First-principles data

Task: estimate the SCAN result for a 2D sheet of ordered W0.5Mo0.5Se2 (+1% biaxial strain in its plane).
Answer: EA 4.03 eV

Task: estimate the PBE+D3(BJ) result for rhombohedral ordered In0.5Ga0.5Se [R3m, #160].
Answer: ΔEf -0.49 eV per atom

Q: What does optB88-vdW give for monoclinic Te4WZr [P21/m, #11]?
A: The electronic density of states near the Fermi level (within about 0.4 eV) is 0.379 states/eV per atom.

Task: estimate the MACE-MPA-0 (machine-learned potential) result for monoclinic CGeO8Si2 [C2, #5].
Answer: G_VRH 41.55 GPa, VRH-averaged elastic modulus E 88.31 GPa, ν (Hill average) 0.063, speed of sound (longitudinal, polycrystalline) 5.472 km/s, polycrystalline shear wave velocity 3.738 km/s and Debye temperature ΘD from the average sound velocity 522.4 K

Task: estimate the DFT (PBE) result for a 2D sheet of PtS4Se2Sn2 (+0.8% biaxial strain in its plane).
Answer: strain energy 1.362 meV per atom and avg. in-plane σ2D (tension > 0) 0.674 N/m

Q: What does DFT (r2SCAN) give for tetragonal ordered Zr0.2Ti0.8N [I4/m, #87] (+1% biaxial strain in the (001) plane)?
A: The relative change in the (001) interplanar spacing is -0.439 %.

Task: estimate the MACE-MPA-0 (machine-learned potential) result for CdHg2Te3 [C222].
Answer: G_VRH 13.56 GPa and VRH-averaged elastic modulus E 36.11 GPa

Task: estimate the GFN1-xTB (tight binding) result for 8H-carborundum [P63mc, #186] (-4.5% uniaxial strain along [0001]).
Answer: V/N 10.9 A^3/atom
Experimentally, unstrained SiC (8-layer polytype, P63mc) has a volume of 10.34 Å³/atom (diffraction).

Q: What does LAK give for tetragonal HfNb2O9Sr3 [P4/mmm, #123]?
A: The electronic density of states near the Fermi level (within about 0.4 eV) is 0.172 states/eV per atom.

Q: What does vdW-DF-C09 give for rutile-type iridium(IV) oxide (+0.75% biaxial strain in the (001) plane)?
A: The V/N is 10.7 A^3/atom.
As measured, unstrained IrO2 (P42/mnm) has a volume of 10.68 Å³/atom (diffraction).

Q: What does rev-vdW-DF2 give for BiTaC2 [P3m1]?
A: The electronic density of states near the Fermi level (within about 0.4 eV) is 0.334 states/eV per atom.

Q: What does DFT (PBEsol) give for InGa4YN6 [P3m1] (-1% biaxial strain in the (0001) plane)?
A: The V/N is 12.9 A^3/atom.

Task: estimate the HSE06@PBE result for tetragonal ordered Sn0.125Si0.375Ge0.5 [P-4m2, #115] (-0.8% uniaxial strain along [001]) (remark: doubtful: the step to a band edge, which was taken from another method's bands, may not hold here).
Answer: calculated lowest direct band-gap energy E_dir 0.865 eV

Q: What does PET-OMAD-S (machine-learned potential) give for rhombohedral sodium metathioborate [R3m, #160] (remark: without LO-TO splitting)?
A: The highest optical phonon frequency at Γ is 930 1/cm.

Q: What does DFT (PBEsol) give for a sheet of Mg2Cd2I5Cl3 (+1% biaxial strain in its plane)?
A: The average nearest-neighbor distance ⟨dNN⟩ is 2.741 Å, the distance between the outermost atomic planes is 3.519 Å, the smallest first-neighbour distance of cadmium is 2.768 Å and the maximum first-shell bond length around cadmium is 2.925 Å.

Task: estimate the DFT (PBE) result for trigonal ordered Mg0.25Cd0.5Zn0.25O [P3m1, #156] (remark: without LO-TO splitting).
Answer: highest optical phonon frequency at Γ 576 1/cm

Q: What does DFT (PBEsol) give for trigonal Hg2MgS2Se [P3m1, #156]?
A: The ΔEf is -0.56 eV per atom.

Q: What does DFT (PBEsol) give for rhombohedral ordered In0.5Al1.5O3 [R3, #146]?
A: The directionally averaged hole effective mass (harmonic mean) is 2.112 m₀.

Task: estimate the DFT (PBEsol) result for CaC2-type barium dioxide (+1.5% uniaxial strain along [110]) (remark: doubtful).
Answer: directionally averaged hole effective mass (harmonic mean) 3.003 m₀

Task: estimate the DFT (PBEsol) result for rock salt rubidium hydride [Fm-3m, #225].
Answer: incompressibility 12 GPa
Measurements on it find a bulk modulus of 10 GPa (powder, high-pressure X-ray diffraction).

Task: estimate the TPSS result for AgAu3O2 [R-3m] (-0.75% biaxial strain in the (0001) plane).
Answer: directionally averaged hole effective mass (harmonic mean) 0.347 m₀, strain energy 0.435 meV per atom and average in-plane stress (tensile positive) -0.478 GPa

Q: What does DFT (PBE) give for tetragonal CoFe4Ni2Pt [P4mm, #99]?
A: The V/N is 12.2 A^3/atom.

Task: estimate the vdW-DF-cx result for TiGe3O8 [Immm] (remark: doubtful).
Answer: CBM effective mass 0.45 m₀

Task: estimate the HSE06@PBE result for monoclinic Au2PbS3 [Cc, #9].
Answer: calculated band gap Eg 0.85 eV

Task: estimate the PET-OMAD-S (machine-learned potential) result for SiGe [Pmma] (-1% biaxial strain in the (010) plane).
Answer: lowest zone-centre optic mode frequency (negative when imaginary) 90.72 1/cm

Q: What does DFT (PBEsol) give for rock salt indium mononitride (-1.5% biaxial strain in the (001) plane) (remark: doubtful: the gap is so narrow that the bands may be crossed or inverted)?
A: The calculated band gap Eg is 0.10 eV.
When unstrained InN (wurtzite, P63mc) is measured, the band gap is 0.7 eV (298 K, approximate).

Task: estimate the RPBE result for rhombohedral ordered Hg0.5Cd0.5Se0.5Te0.5 [R3m, #160] (on the lattice of HgZnSeTe).
Answer: incompressibility 53 GPa

Q: What does PET-OMat-S (machine-learned potential) give for tetragonal Ba2Hf4O12PbSr [I4/mmm, #139] (-2.4% uniaxial strain along [100])?
A: The strain energy is 6.187 meV per atom and the uniaxial stress (tension positive) is -5.703 GPa.

Q: What does DFT (r2SCAN) give for monoclinic Ge2Si4W3 [Cm, #8] (at 4 GPa)?
A: The electronic density of states near the Fermi level (within about 0.2 eV) is 0.084 states/eV per atom.

Task: estimate the PBE+D3(BJ) result for trigonal ordered SbTe0.5Se0.5 [P3m1, #156] (-1% biaxial strain in the (0001) plane).
Answer: cell length a 4.150 Å, c lattice constant 22.97 Å, crystal density 6.545 g cm⁻³, average nearest-neighbor distance ⟨dNN⟩ 2.927 Å, smallest first-neighbour distance of antimony 2.830 Å and maximum first-shell bond length around antimony 3.292 Å

Q: What does DFT (PBE) give for orthorhombic AlAsINa [Fmmm, #69] (+1% biaxial strain in the (010) plane)?
A: The calculated band gap Eg is 1.06 eV.

Q: What does DFT (PBEsol) give for orthorhombic O6Si2Ti [C222, #21]?
A: The crystal density is 2.324 g cm⁻³, the average nearest-neighbor distance ⟨dNN⟩ is 1.650 Å, the cell length a is 5.175 Å, the unit-cell parameter b is 9.455 Å, the c lattice constant is 5.842 Å and the average Ti-site bond length (4 nearest neighbors) is 1.803 Å.